First-principles data

Q: What does r²SCAN give for G-phase Ti6Co7Al16 (remark: doubtful: it includes the strain energy of another functional's geometry)?
A: The formation energy is -0.51 eV/atom.

Q: What does r²SCAN+D3(BJ)-ATM give for a (100)-oriented surface of Ruddlesden-Popper Ba2ZrO4 (space group No. 139) (film thickness 10.4 Å)?
A: The surface energy is 1.11 J/m2.

Task: estimate the PBEsol result for tetragonal Ba4As (space group No. 87).
Answer: lattice constant a 10.73 Å and lattice constant c 4.133 Å

Task: estimate the PBE0 result for neutral antisite cadmium on the barium sublattice in cubic Ba2CdTeO6 (space group No. 225) (periodic cell with 30 atoms) (remark: doubtful: the cell's symmetry or starting geometry may have kept it from a lower structure).
Answer: calculated widest gap near the Fermi level 3.227 eV and calculated gap between filled and empty levels 3.227 eV
When undoped Ba2CdTeO6 (I4/m) is measured, the band gap is 3.3 eV (powder, diffuse reflectance).

Task: estimate the r²SCAN result for the (100) surface of Sc2NiCu6 (space group C2/m) (10.9 Å film).
Answer: work function 4.38 eV

Task: estimate the PBEsol result for a (001)-oriented surface of tetragonal MnAlSi (space group No. 129) (film thickness 11.4 Å).
Answer: mean distance to the nearest neighbour 2.462 Å, distance between the film's outermost nuclei 9.298 Å and shortest distance between two atoms 2.400 Å

Q: What does r²SCAN give for tetragonal CaCo4As2 (space group No. 136)?
A: The formation energy is -0.35 eV/atom.

Task: estimate the LDA result for tetragonal In5CN4 (space group No. 87).
Answer: density of states within about 0.4 eV of the Fermi level 0.387 states/eV per atom

Task: estimate the HSE06 result for the (001) surface of LaIrIn4 (space group Pmma) (7.4 Å film).
Answer: density of states within about 0.2 eV of the Fermi level 0.546 states/eV per atom

Task: estimate the r²SCAN result for a (110)-oriented surface of cubic LaScAgGa (space group No. 216) (film thickness 5.1 Å).
Answer: electron affinity 2.72 eV

Task: estimate the r²SCAN result for ruthenium substituting for aluminum (next to 6 Al and 6 Co) in hexagonal Co2Al5 (space group No. 194) (substitution level 1/20).
Answer: density of states within about 0.4 eV of the Fermi level 0.457 states/eV per atom

Task: estimate the HSE06 result for a (100)-oriented surface of tetragonal RuRh4Pt4 (space group No. 139) (film thickness 8.2 Å).
Answer: calculated band gap 0.00 eV

Q: What does r²SCAN+SOC give for a neutral Al vacancy (site 1 of 2) in NbPt12Al3 (space group P4/mmm) (32-atom cell)?
A: The density of states within about 0.4 eV of the Fermi level is 0.550 states/eV per atom.

Task: estimate the r²SCAN result for a (100)-oriented surface of tetragonal RhPt3 (space group No. 139) (film thickness 7.8 Å).
Answer: mean distance to the nearest neighbour 2.704 Å, distance between the film's outermost nuclei 5.789 Å and shortest distance between two atoms 2.690 Å

Q: What does rev-vdW-DF2 give for a (100) film of K2CaBr4 (about 12 Å thick (on the ordered crystal's own axes), with Cl for the outermost Br)?
A: The ionization energy is 6.11 eV.

Q: What does AM05 give for tantalum substituting for thorium in rhombohedral thorium nitride fluoride (space group No. 166) (substitution level 1/8)?
A: The net spin moment of the cell is 0.999 μB and the largest spin moment on one atom is 0.084 μB.

Q: What does r²SCAN give for a (100)-oriented surface of tetragonal HfTa4Si3 (space group No. 140) (film thickness 10.0 Å)?
A: The surface energy is 2.58 J/m2.

Q: What does WC give for a (010)-oriented surface of orthorhombic ordered Ga0.5Al0.5As0.5Sb0.5 (space group No. 26) (film thickness 14.4 Å)?
A: The electron affinity is 4.20 eV.

Task: estimate the MVS result for cadmium substituting for platinum in trigonal platinum ditelluride (space group No. 164) (substitution level 1/9).
Answer: density of states within about 0.4 eV of the Fermi level 0.327 states/eV per atom

Task: estimate the HSE06+D3 result for InGa3Se4 (space group P2/m).
Answer: lattice constant a 6.633 Å, lattice constant b 3.821 Å, lattice constant c 16.66 Å, density 5.033 g/cm³, mean distance to the nearest neighbour 2.478 Å and β of the conventional cell 90.26 °

Q: What does v2-sregTM give for the (100) surface of ZrGaSe (space group P4/nmm) (9.1 Å film)?
A: The density of states within about 0.2 eV of the Fermi level is 0.642 states/eV per atom.

Q: What does r²SCAN+SOC give for a (11-20)-oriented surface of rhombohedral Sc2ZrN2 (space group No. 166) (film thickness 11.2 Å)?
A: The work function is 3.08 eV.

Task: estimate the PET-MAD-S 1.6 (machine-learned potential) result for tetragonal ordered Sr0.5Ca0.5O (space group No. 123).
Answer: volume 15.7 Å³/atom

Task: estimate the HSE06 result for vanadium substituting for titanium (next to 3 C) in trigonal Ti4Ga2CN (space group No. 164) (substitution level 1/16).
Answer: density of states within about 0.4 eV of the Fermi level 0.290 states/eV per atom

Q: What does PET-OMAD-S (machine-learned potential) give for a neutral selenium vacancy defect in tetragonal Pd7AgSe2 (space group No. 139) (30-site supercell, all Δμ = 0 relative to the elemental phases)?
A: The formation energy is 1.90 eV.

Q: What does revTPSS give for RuPd3SiGe3 (space group Pm)?
A: The density of states within about 0.4 eV of the Fermi level is 0.317 states/eV per atom.

Task: estimate the HSE06 result for In6AlGaPtO8 (space group F-43m).
Answer: volume 14.6 Å³/atom

Q: What does vdW-DF give for a (100)-oriented surface of monoclinic ordered In0.4Al0.6P0.4As0.6 (space group No. 5) (film thickness 18.2 Å)?
A: The electron affinity is 3.24 eV.

Q: What does PBEsol give for CaZn2TeO6 (space group R3)?
A: The static dielectric constant is 15.7.

Q: What does HSE06 give for orthorhombic ordered Hg0.5Zn0.5S (space group No. 26)?
A: The calculated smallest direct gap is 1.608 eV and the hole mass (harmonic mean over directions) is 0.376 m_e.

Q: What does PBEsol give for tetragonal ScPt5Ge (space group No. 123)?
A: The density of states within about 0.4 eV of the Fermi level is 0.392 states/eV per atom.

Q: What does r²SCAN give for a (100)-oriented surface of tetragonal Ti6IrCo (space group No. 139) (film thickness 6.4 Å) (remark: doubtful)?
A: The net magnetic moment is 0.32 μB/atom.